Calculated properties

NbMoN [P31m, No. 157]; r2SCAN; density of states within about 0.2 eV of the Fermi energy: 0.578 states/eV per atom
Ti3Mo2Pt [P4/mmm, No. 123]; HSE06; density of states within about 0.2 eV of the Fermi energy: 0.814 states/eV per atom; elastic stiffness coefficient c11: 269.5 GPa; elastic stiffness coefficient c12: 176.4 GPa; elastic stiffness coefficient c13: 145.8 GPa; elastic stiffness coefficient c33: 312.2 GPa; elastic stiffness coefficient c44: -9.09 GPa
Hf5Pd3 [P4/mmm]; r2SCAN-L; density of states within about 0.2 eV of the Fermi energy: 0.798 states/eV per atom
ordered Hf0.75Zr0.25N [P4/mmm, No. 123]; WC; density of states within about 0.2 eV of the Fermi energy: 0.302 states/eV per atom
Hf2S [P6_3/mmc, No. 194]; PBEsol (remark: doubtful); density of states within about 0.2 eV of the Fermi energy: 0.451 states/eV per atom
Co2PtPdSi2 [P4mm, No. 99], under uniaxial strain of +0.75% in the [110] direction; SCAN; density of states within about 0.2 eV of the Fermi energy: 0.671 states/eV per atom
TaTiZnGa [I-4m2]; HSE06; density of states within about 0.2 eV of the Fermi energy: 0.463 states/eV per atom; ⟨vF⟩: 5.302 10⁵ m/s; Hill shear modulus: 75.07 GPa; E_Hill: 192.3 GPa; elastic stiffness coefficient c11: 201.2 GPa; elastic stiffness coefficient c12: 131.3 GPa
Cu5Ge [R32], +0.8% biaxial strain in the (0001) plane; r2SCAN+D3(BJ)-ATM; density of states within about 0.2 eV of the Fermi energy: 0.282 states/eV per atom; strain-induced change in total energy: 1.382 meV/atom; average in-plane stress (tensile positive): 2.216 GPa
NdNi4In [F-43m]; LDA+U; density of states within about 0.2 eV of the Fermi energy: 0.599 states/eV per atom; spin polarisation near the Fermi level: 4.15 %; highest spin magnetic moment among all atomic sites: 2.886 μ_B
MgCeSn [I4/mmm, No. 139]; LDA; density of states within about 0.2 eV of the Fermi energy: 3.356 states/eV per atom; spin polarisation near the Fermi level: 75.33 %; highest spin magnetic moment among all atomic sites: 0.696 μ_B [experiment: MgCeSn (Pnma): ordered moment 1.45 μB (for Ce, 2 K, neutron powder diffraction)]
CaAg4Sb2 [R-3m, No. 166]; r2SCAN; density of states within about 0.2 eV of the Fermi energy: 0.139 states/eV per atom; Hill shear modulus: 15.78 GPa; E_Hill: 43.51 GPa; elastic stiffness coefficient c11: 117.8 GPa; elastic stiffness coefficient c12: 55.82 GPa; elastic stiffness coefficient c13: 32.89 GPa
ordered Hf0.5Zr1.5Pt [P4mm, No. 99]; HSE06; density of states within about 0.2 eV of the Fermi energy: 0.413 states/eV per atom; Hill shear modulus: 63.17 GPa; E_Hill: 166.1 GPa; elastic stiffness coefficient c11: 251.8 GPa; elastic stiffness coefficient c12: 108.6 GPa; elastic stiffness coefficient c13: 119.0 GPa
CaLuS2 [R-3m, No. 166]; LDA; density of states within about 0.2 eV of the Fermi energy: 0.300 states/eV per atom; ⟨vF⟩: 7.295 10⁵ m/s
MnAl [Pm-3m, No. 221]; r2SCAN+SOC; density of states within about 0.2 eV of the Fermi energy: 0.523 states/eV per atom; highest spin magnetic moment among all atomic sites: 3.368 μ_B; maximum on-site orbital magnetic moment (absolute value): 0.011 μ_B [experiment: MnAl (τ, P4/mmm): ordered moment 1.94 μB (for Mn)]
Rh5Ni [P4/mmm, No. 123], under uniaxial strain of +2% in the [001] direction; r2SCAN; density of states within about 0.2 eV of the Fermi energy: 1.390 states/eV per atom; strain-induced change in total energy: 4.339 meV/atom; σ (uniaxial, tension positive): 5.051 GPa
MoPtNi2 [I4/mmm]; WC; density of states within about 0.2 eV of the Fermi energy: 0.810 states/eV per atom; ⟨vF⟩: 3.426 10⁵ m/s